We ran SevenNet-l3i5 (machine-learned potential) on orthorhombic TiNiSi (Pnma) (-0.5% biaxial strain in the (010) plane) and found that its mean atomic volume is 13 Å^3/atom. In experiments on unstrained TiNiSi (Pnma), the volume is 13.19 Å³/atom (diffraction).